CaCuOSe (space group Cmcm, no. 63), at the lattice parameters of CaCuOS / PBE / electronic density of states near the Fermi level (within about 0.2 eV) 0.522 states/eV per atom
Ir2PtPdSi4 (space group Pm), -1.2% biaxial strain in the (001) plane / PET-MAD-S 1.6 (machine-learned potential) / ΔE vs. the undeformed cell 4.455 meV/atom / mean in-plane stress σ∥ (positive = tensile) -4.175 GPa
TlInSSe (space group R3m, no. 160) / PBE / V/N 26.9 Å³ per atom
CaBe₂N₂ (space group P3̄m1, no. 164) / PBEsol / elastic stiffness c13 78.66 GPa / elastic stiffness c33 425.3 GPa / elastic stiffness c44 155.6 GPa / isotropic Poisson ratio (VRH) 0.158 / polycrystalline longitudinal elastic wave velocity vl 10.65 km s⁻¹ / polycrystalline transverse sound velocity 6.790 km s⁻¹
gallium arsenide (space group Pa3̄, no. 205), at the lattice parameters of InAs / GFN1-xTB (tight binding) / incompressibility 36 GPa; vs measured: unstrained GaAs (F-43m): bulk modulus = 74.8 GPa
ordered In₀.₂₅Ga₀.₇₅P₀.₇₅As₀.₂₅ (space group Cm, no. 8), biaxially strained by -1% in the (001) plane / HSE06@PBE / theoretical minimum direct band gap 1.795 eV
InGa2Sb3 (space group I-4m2) / PET-OMat-S (machine-learned potential) / ΔHf -0.12 eV per atom
AuIn (space group P4/mmm, no. 123), [001] axis strained by +3%, remaining dimensions unchanged / revPBE+D3(BJ) / electronic density of states near the Fermi level (within about 0.2 eV) 0.296 states/eV per atom / ΔE vs. the undeformed cell 9.235 meV/atom / stress along the uniaxial loading direction (positive for tension) 4.448 GPa